| compound | symmetry | system | method | remark | calculated direct gap E_g,dir [eV] | measured |
|---|---|---|---|---|---|---|
| SrPbTi2O6 | I-42m | +2.25% biaxial strain in the (110) plane, other dimensions held | PBEsol+U | - | 2.047 | - |
| Al2ZrO5 | Cmcm | +3% biaxial strain in the (001) plane, other dimensions held | r2SCAN | - | 5.366 | - |
| PbTi₂GeO₆ | P4mm | - | HSE06 | - | 3.631 | - |
| InGaO₃ | Cm | uniaxial strain ε = +1% along [010] | PBEsol | - | 1.265 | unstrained InGaO3 (β-Ga2O3 type, C2/m): band gap 3.3 eV (approximate) |
| ordered Mg₀.₅Zn₀.₅Te | P3m1 | +2% (0001) biaxial strain, out-of-plane dimension fixed | HSE06 | - | 1.936 | - |
| ZrTiN₂O | Cm | at a pressure of 10 GPa | GLLB-SC | - | 2.858 | - |
| In₅P₂As₂Sb | Imm2 | - | HSE06+D3(BJ) | - | 0.547 | - |
| boron phosphide (BP) | P6₃/mmc | - | r2SCAN+rVV10 | doubtful: the gap is so narrow that the bands may be crossed or inverted | 0.262 | BP (F-43m): smallest direct gap 4.25 eV (film, photo- and electroreflectance) |
| ordered SnS₁.₅Se₀.₅ | P3m1 | in the Zr₂S₃Se lattice | LDA | - | 1.213 | - |
| AgInAsCl | P3m1 | biaxial ε_∥ = -1%, (0001) plane | HSE06@PBE | - | 1.014 | - |
| CaBe2As2 | P-3m1 | +2% uniaxial strain along [0001], other dimensions held | HSE06@PBE | - | 2.025 | - |
| Al2Ga2SbAs3 | Pm | - | PBEsol+D3(BJ) | - | 0.599 | - |